- TiTaAl6 [C2/m]: DFT (PBEsol) mean atomic volume 15.6 A^3/atom
- Na2YBiTe3Se [Pm], +2% biaxial strain in the (010) plane: PET-MAD-S 1.6 (machine-learned potential) mean atomic volume 31.9 A^3/atom
- GaBNAs [P-6m2], at 0.5 GPa: SevenNet-0+D3(BJ) (machine-learned potential) (remark: doubtful: it relaxed to a cell whose proportions differ from the given one's by over 8%) mean atomic volume 15.0 A^3/atom
- inverse perovskite Sc3InN, -1% uniaxial strain along [111]: mBEEF mean atomic volume 17.8 A^3/atom [measured: unstrained Sc3InN (Pm-3m): volume = 17.60 Å³/atom (diffraction)]